Cd<sub>2</sub>HgSSe<sub>2</sub> (P3m1) | LAK | direction-averaged hole mass m<sub>h</sub> (harmonic mean): 0.193 m_0
MgZnPt<sub>2</sub>O<sub>6</sub> (R3) | PBEsol | m<sub>e</sub>*: 1.50 m_0
Ga3AlP2Sb2 (R3m) | SG4 | atomic volume: 24.2 A^3/atom
HfPtPdCu (I-4m2) | PET-MAD-S 1.6 (machine-learned potential) | lowest q = 0 optical phonon frequency ν<sub>opt</sub> (minus sign if imaginary): 123.7 cm-1
Mg<sub>2</sub>WCu<sub>3</sub> (P4/mmm), constrained to the Mg<sub>2</sub>WRh<sub>3</sub> lattice | r2SCAN | mean density of states in a window of roughly ±0.2 eV centred on E<sub>F</sub>: 0.407 states/eV per atom | unscreened plasma energy averaged over polarisation directions: 5.750 eV | unscreened plasma energy in the basal plane: 6.438 eV | intraband plasma energy for polarisation parallel to the c axis: 4.037 eV | (ρλ)_avg over directions: 10.64 10⁻¹⁶ Ω m² | in-plane ρ<sub>0</sub> × λ (⊥ c): 8.837 10⁻¹⁶ Ω m²
HfZrAsN (R3m) | HSE06 | atomic volume: 15.4 A^3/atom
Ga<sub>4</sub>SiO<sub>8</sub> (C2/m), ε<sub>biax</sub> = +3% in the (001) plane | r2SCAN | a: 12.66 angstrom | b lattice parameter: 3.031 angstrom | c-axis lattice parameter: 9.258 angstrom | calculated density: 5.110 g cm⁻³ | mean nearest-neighbour (NN) spacing: 1.832 angstrom | minimum first-shell distance around Si: 1.713 angstrom
CdHgZn<sub>2</sub>Se<sub>3</sub>Te (P1) | LDA | atomic volume: 25.9 A^3/atom
KNaNb2O6 (R3m) | r2SCAN+D3(BJ)-ATM | formation enthalpy: -2.77 eV/atom
YPb<sub>2</sub> (Cmcm), ε<sub>biax</sub> = +1.5% in the (100) plane | PBEsol | lowest q = 0 optical phonon frequency ν<sub>opt</sub> (minus sign if imaginary): 32.38 cm-1
TaMo<sub>5</sub>Rh<sub>2</sub> (P-4m2) | MACE-MPA-0 (machine-learned potential) | formation enthalpy: -0.08 eV/atom
Be<sub>2</sub>Zn<sub>2</sub>Se<sub>3</sub>S (Cm) | HSE06 | calculated band gap E<sub>g</sub>: 3.50 eV
ZrAl<sub>2</sub>Si (I4/mmm) | r2SCAN | atomic volume: 16.6 A^3/atom
CsCdTlF4 (I4mm) | vdW-DF-cx | lowest q = 0 optical phonon frequency ν<sub>opt</sub> (minus sign if imaginary): -49.87 cm-1
MoN (P6<sub>3</sub>/mmc), -0.75% axial strain in the [0001] direction | r2SCAN | avg. transverse strain ε<sub>T</sub>: 0.189 %
Sn<sub>4</sub>GeSeTe<sub>4</sub> (R3m) | HSE06 | atomic volume: 30.6 A^3/atom
Cd4ZnSe5 (I-4m2) | HSE06 | calculated E<sub>g</sub>^dir: 1.606 eV
GaSb<sub>2</sub>BAs<sub>4</sub> (P3m1), constrained to the GaAl<sub>2</sub>BAs<sub>4</sub> lattice | HSE06 | calculated band gap E<sub>g</sub>: 0.00 eV
Cs2Te5 (C2/m), on the lattice of Rb2Te5 | PBEsol (remark: doubtful: the gap is so narrow that the bands may be crossed or inverted) | calculated E<sub>g</sub>^dir: 0.302 eV
KNa<sub>2</sub>VO<sub>4</sub> (I-42m) | r2SCAN+D3(BJ) | formation enthalpy: -2.39 eV/atom
Ag2CdVTe4 (I-42m), -1.5% uniaxial strain along [001] | HSE06 | mean density of states in a window of roughly ±0.2 eV centred on E<sub>F</sub>: 0.285 states/eV per atom | spin polarization ratio near the Fermi energy: 66.51 % | largest atomic spin magnetic moment: 1.999 μB | E(ε) − E(0): 0.410 meV per atom | uniaxial tensile stress (negative in compression): -0.272 GPa
ScGaN2 (P2/m), -1.2% biaxial strain in the (100) plane | PBEsol | lowest q = 0 optical phonon frequency ν<sub>opt</sub> (minus sign if imaginary): 110.8 cm-1
HfIn2Zn (I-4m2) | PET-OMat-S (machine-learned potential) | formation enthalpy: -0.03 eV/atom
ScCuOSe (P4/nmm) | PBEsol | formation enthalpy: -1.89 eV/atom
KBa<sub>2</sub>SbO<sub>5</sub> (Immm) | PBEsol (remark: without LO-TO splitting) | highest optical phonon frequency at Γ: 599 cm-1
HfGeO<sub>4</sub> (Cmmm) | r2SCAN | bulk elastic modulus: 242 GPa; vs measured: HfGeO4 (I41/a): bulk modulus = 242 GPa (high-pressure angle-dispersive powder X-ray diffraction)
AuBiO4 (I-4) | r2SCAN (remark: doubtful) | direction-averaged hole mass m<sub>h</sub> (harmonic mean): 2.030 m_0
Ca3La3AlGa2Si3 (C2) | HSE06 | atomic volume: 26.3 A^3/atom
La<sub>4</sub>AsPBr<sub>4</sub> (C2/m) | r2SCAN+D3(BJ) | average distance d<sub>avg</sub> from P to the 6 nearest atoms: 2.957 angstrom | average distance d<sub>avg</sub> from As to the 6 nearest atoms: 3.002 angstrom
AgGeBi (P3m1) | PET-OMat-S (machine-learned potential) | formation enthalpy: 0.23 eV/atom
KRbGa2Te4 (I422) | LDA | calculated band gap E<sub>g</sub>: 0.53 eV
Cu<sub>2</sub>ZnSiS<sub>4</sub> (Pc), +1% axial strain in the [100] direction | DD-RSH-CAM | calculated band gap E<sub>g</sub>: 3.65 eV; vs measured: unstrained Cu2ZnSiS4 (wurtz-stannite, Pmn21): band gap = 3.1 eV (indirect, E parallel to c, extrapolated to 0 K)